DFT results

Compound  Space group  Case  experimental value  Theory  Remark  Result
In3GaP4  P-43m  on the lattice of In3GaAs4  -  r²SCAN+rVV10  -  bulk modulus B 46 GPa
monoclinic LiAgP₂S₆  C2  (010)-plane biaxial strain: -0.5%  -  PBE  doubtful  directionally averaged hole effective mass (harmonic mean) 1.007 m_e
tetragonal V₂Se₈I  I422  -1.5% axial strain in the [110] direction  -  PBE  -  mean transverse strain ε_trans 0.341 %
TiNbAl2  Pmmm  -  -  MACE-MPA-0 (machine-learned potential)  -  formation energy -0.4 eV atom⁻¹
Ta2WRu9  P4/mmm  -0.5% biaxial strain in the (001) plane  -  PBEsol  -  density of states within about 0.4 eV of the Fermi energy 1.004 states/eV per atom; E_strained − E_unstrained 1.039 meV per atom; direction-averaged in-plane stress σip (positive for tension) -2.475 GPa
monoclinic In₄Ga₃AlN₈  Pm  -  -  MACE-MPA-0 (machine-learned potential)  -  formation energy -0.3 eV atom⁻¹
orthorhombic GdScO₃  Pnma  -1.5% axial strain in the [100] direction  unstrained GdScO3 (Pnma): volume = 12.47 Å³/atom (diffraction)  PET-OMat-S (machine-learned potential)  -  mean atomic volume 13 A^3/atom
vacancy-ordered double perovskite Cs₂PdCl₆  Fm3̄m  -  -  PBE  -  static dielectric constant κ 6
cubic GeTe  -  -  GeTe (R3m): longitudinal speed of sound = 3437 m/s, or 3.437 km/s, transverse speed of sound = 1.8 km/s (polycrystal, resonant ultrasound spectroscopy); GeTe (rhombohedral, R3m): Debye temperature = 215.3 K (ceramic, 300 K, from elastic constants, derived from ultrasonic sound velocities)  LDA  -  polycrystalline longitudinal elastic wave velocity vl 4.317 km/s; isotropic aggregate VS 2.713 km/s; Debye temperature ΘD from the average sound velocity 302.3 K
CSi9  R3m  -  -  WC  -  density of states within about 0.2 eV of the Fermi energy 0.073 states/eV per atom
trigonal In₂NAs  P3m1  (0001)-plane biaxial strain: +1%  -  MACE-MPA-0 (machine-learned potential)  -  E_strained − E_unstrained 1.626 meV per atom; direction-averaged in-plane stress σip (positive for tension) 1.185 GPa
IrSn2  Fm-3m  -  volume = 21.22 Å³/atom (diffraction)  rSCAN  -  mean atomic volume 21 A^3/atom
orthorhombic Hf₂ZrTaO₈  Amm2  uniaxially strained by -4.5% along [010], zero transverse strain  -  PET-OMat-S (machine-learned potential)  -  E_strained − E_unstrained 26.33 meV per atom; applied uniaxial stress (σ > 0 for tension) -17.57 GPa
monoclinic Ga₅AlP₃As₃  Cm  -2% axial strain in the [100] direction  -  PBEsol  -  mean atomic volume 21 A^3/atom
monoclinic HfNb₂N₃  P2/m  external pressure of 15 GPa  -  PBEsol  -  density of states within about 0.4 eV of the Fermi energy 0.383 states/eV per atom
cubic CuRh₂O₄  -  -  -  PBEsol  -  calculated VBM–CBM gap 0.0 eV
W2MoSi6  C222  -  -  PET-OMAD-S (machine-learned potential)  without LO-TO splitting  top zone-centre optical mode 411 cm-1
hexagonal Y₂InGaO₆  P6̄m2  (0001)-plane biaxial strain: +1%  -  PBEsol  -  mean atomic volume 13 A^3/atom
trigonal SiC  P3m1  -  SiC (27-layer polytype, R3m): volume = 10.34 Å³/atom (diffraction)  GFN1-xTB (tight binding)  -  mean atomic volume 12 A^3/atom
hexagonal CdS  -  +1.6% biaxial strain parallel to (0001), zero out-of-plane strain  unstrained CdS (hexagonal (wurtzite), P63mc): band gap = 2.44 eV (powder, UV-Vis diffuse reflectance)  HSE06  -  calculated VBM–CBM gap 1.9 eV
w-BN  -  under +1.12% shear between [11̄00] and [112̄0]  -  PET-OMAD-S (machine-learned potential)  -  E_strained − E_unstrained 0.822 meV per atom; σ_shear 4.014 GPa
AuAlSe₂  -  2D form, biaxial in-plane strain ε = +0.75%  -  PBE  doubtful  electron affinity (EA) 4.6 eV
tetragonal Mn₃Fe₃Sn₂N₂  P4̄m2  -  -  PET-OMat-S (machine-learned potential)  -  lowest q = 0 optical phonon frequency ν_opt (minus sign if imaginary) 78.92 cm-1
In2PAs  P-4m2  +2.25% biaxial strain in the (001) plane  -  PET-OMat-S (machine-learned potential)  -  E_strained − E_unstrained 6.416 meV per atom; direction-averaged in-plane stress σip (positive for tension) 1.599 GPa